Computed values

In the lab, NdB6 (Pm-3m) shows a volume of 10.05 Å³/atom (diffraction). We ran vdW-DF3-opt2 on NdB6 (Pm-3m) and found that its volume per atom is 10 A^3/atom. As measured, CuFe2O4 (phase not stated) has a formation enthalpy of -231.35 kcal/mol, or -1.4332 eV/atom (298 K). When inverse spinel CuFe2O4 (Imma) is calculated with r2SCAN+U, the formation energy is -1.4 eV atom⁻¹. When β-HfB2O5 is calculated with r2SCAN0, the volume per atom is 8 A^3/atom. As measured, BaZnF4 (Cmc21) has a refractive index of 1.517 (at 530 nm, along c). We ran BLYP on BaZnF4 (Cmc21) (remark: of the electrons alone, at long wavelengths) and found that its refractive index n is 1.56 and its double refraction is 0.0380. As measured, Te (P3121) has a band gap of 0.33 eV. When trigonal Te is calculated with B3LYP (remark: it relaxed far from the starting structure), the theoretical direct gap Eg^dir is 2.32 eV. We ran r2SCAN's gap plus its shift to 300 K, by r2SCAN's harmonic phonons, and in part a learned potential's expansion of a structure that it relaxed and DFT didn't on scheelite-type CaWO4 (single point on the r2SCAN geometry) and found that its theoretical E_gap is 3.8 eV. Measurements on KBr (Fm-3m) find a band gap of 7.4 eV. We ran CAM-B3LYP on rock-salt KBr (geometry optimized at the r²SCAN+rVV10 level) and found that its theoretical E_gap is 8.5 eV. We ran HSE06+D3 on Bi4Si3O12 (I-43d) and found that its single-crystal elastic constant C33 is 158 GPa, its single-crystal elastic constant C44 is 56.3 GPa and its single-crystal elastic constant C66 is 56.3 GPa. In experiments on V2O3 (R-3c), the C33 is 332 GPa (trigonal, single crystal, 293 K, ultrasonic) and the C44 is 80 GPa (high-temperature metallic phase, 273 K). When corundum-type V2O3 is calculated with HSE06 hybrid DFT, the single-crystal elastic constant C33 is 355 GPa, the single-crystal elastic constant C44 is 97.8 GPa and the single-crystal elastic constant C66 is 100 GPa. Measurements on Ni3P (I-4) find a = 8.954, c = 4.386 Å (tI32). We ran BEEF-vdW on tetragonal Ni3P and found that its cell parameter a is 8.999 Å and its unit cell dimension c is 4.403 Å. In the lab, Ta4AlC3 (P63/mmc) shows a volume of 12.64 Å³/atom (293 K, diffraction). When Ta4AlC3 MAX phase is calculated with r2SCAN+D3, the volume per atom is 13 A^3/atom. When Zr2InC MAX phase is calculated with LAK, the volume per atom is 19 A^3/atom. Experiment gives NaAsS2 (P21/c) a band gap of 2.23 eV. We ran G0W0@HSE06 on NaAsS2 (P21/c) (single point on the r2SCAN geometry) and found that its theoretical E_gap is 2.7 eV. We ran DFT (PBE) on Cr5Ge3 (I4/mcm) and found that its volume per atom is 13 A^3/atom. When FeBr2 (P-3m1) is measured, a = 3.74 Å (CdI2 type). When the iron bromide FeBr2 (P-3m1) is calculated with r2SCAN+D3 (remark: D3 may have made this false), the cell parameter a is 3.738 Å and the unit cell dimension c is 6.203 Å. We ran SCAN on NdGaO3 (Pnma) (remark: without LO-TO splitting) and found that its top zone-centre optical mode is 694 1/cm.